gallium arsenide (No. 216), lattice fixed to that of GaP
functional: PBE+D3(BJ)
Voigt-Reuss-Hill Poisson ratio ν_VRH: 0.334
polycrystalline longitudinal elastic wave velocity v_l: 5.447 km/s
polycrystalline transverse sound velocity: 2.722 km/s
Debye characteristic temperature from elastic data: 331.3 K
experiment: unstrained GaAs (F-43m): longitudinal speed of sound 5.12 km/s, transverse speed of sound 3.35 km/s (single crystal, 300 K, piezoelectrically active shear mode); unstrained GaAs (sphalerite, F-43m): Poisson's ratio 0.29; unstrained GaAs (zincblende, F-43m): Debye temperature 340 K

wurtzite indium phosphide
functional: DFT (LDA)
wavenumber of the lowest-lying optical phonon at the Brillouin zone centre (negative if imaginary): 51.65 cm^-1

SnScSe₂I (No. 119)
functional: DFT-PBE
hole effective mass (harmonic mean over directions): 0.320 m0
polycrystalline shear modulus in the Voigt-Reuss-Hill approximation: 11.52 GPa
VRH Young's modulus: 31.31 GPa
elastic modulus C11: 47.77 GPa
elastic modulus C12: 33.85 GPa

PdPtGeSi (No. 6), +2.4% uniaxial deformation along [100], cell otherwise fixed
functional: DFT-PBEsol
theoretical E_g: 0.00 eV

rutile WO2 (P42/mnm)
functional: revPBE
density of electronic states g(E) within roughly 0.2 eV on either side of the Fermi level: 0.248 states/eV per atom

L12 FeNi₃ (No. 221)
functional: optB86b-vdW
net magnetic moment μ: 1.16 μB per atom
experiment: saturation moment per atom 1.183 μB (magnetic induction)

Zr4S4Te3Se, sheet, on the lattice of Sn4S4Te3Se
functional: DFT-PBEsol
remark: doubtful
ionization potential: 4.89 eV

anti-rutile dititanium nitride
functional: MACE-MPA-0 (machine-learned potential)
wavenumber of the lowest-lying optical phonon at the Brillouin zone centre (negative if imaginary): 99.31 cm^-1

CGe₂Si₇ (No. 160)
functional: GFN1-xTB (tight binding)
remark: without LO-TO splitting
highest-frequency Γ mode without LO–TO splitting: 648 cm^-1

VNbC2 (P-6m2), at 10 GPa
functional: DFT-PBE
lattice parameter along the a axis: 2.924 Å
cell length c: 5.481 Å
ρ: 6.868 g cm⁻³
nearest-neighbor distance averaged over all atoms: 2.148 Å
shortest center-to-vertex distance in the V coordination polyhedron: 2.120 Å
maximum distance from V to its first-shell neighbors: 2.120 Å

Mo₂W₂TiHf (No. 44), (001) biaxial strain, ε = -1%
functional: TPSS
theoretical E_g: 0.00 eV

Sr5Co2V3O14 (P-3m1)
functional: PBE+U
net magnetic moment μ: 0.21 μB per atom

barium aluminum tantalate (No. 123), +2% biaxial strain parallel to (001), zero out-of-plane strain
functional: MACE-MPA-0 (machine-learned potential)
E_strain: 11.90 meV/atom
mean in-plane stress σ_∥ (positive = tensile): 6.751 GPa

PtHfSe₂Te₂, two-dimensional (2D) nanosheet
functional: DFT-PBE
remark: doubtful
electron affinity: 4.95 eV

C15 Fe₂Lu (No. 227), ISPIN = 1
functional: DFT-PBEsol
cell volume per atom: 13.9 Å^3/atom

Ca₃NP (No. 221)
functional: GW (G0W0 from PBE)
theoretical E_g^dir: 1.746 eV

ordered Sn₀.₅Si₀.₅O₂ (No. 216)
functional: DFT-PBE
CBM effective mass: 0.45 m0

ordered Ge₀.₈₇₅Sn₀.₁₂₅ (No. 156)
functional: GFN1-xTB (tight binding)
elastic modulus C44: 23.88 GPa

Co₉VTiHf (No. 160)
functional: DFT-PBE
maximum site-projected spin moment: 1.150 μ_B

silicon-XII
functional: PET-OMAD-S (machine-learned potential)
compression modulus: 82 GPa
experiment: bulk modulus 108 GPa (Si-XII (r8), pressure derivative fixed at 5, compression)

RuAl2 (I4/mmm)
functional: DFT-PBE
wavenumber of the lowest-lying optical phonon at the Brillouin zone centre (negative if imaginary): 248.5 cm^-1

tetrataenite (FeNi), at 9 GPa
functional: EAM (force field)
cell volume per atom: 10.7 Å^3/atom
experiment: FeNi (P4/mmm) at ambient pressure: volume 11.49 Å³/atom (diffraction)

TaSiC₂ (No. 156), P3m1 ordering, 38% unlike pairs
functional: DFT-PBEsol
cell volume per atom: 12.2 Å^3/atom

Zr2HfTiO8 (P1), +1% biaxial strain in the (100) plane
functional: TPSS
theoretical E_g: 2.88 eV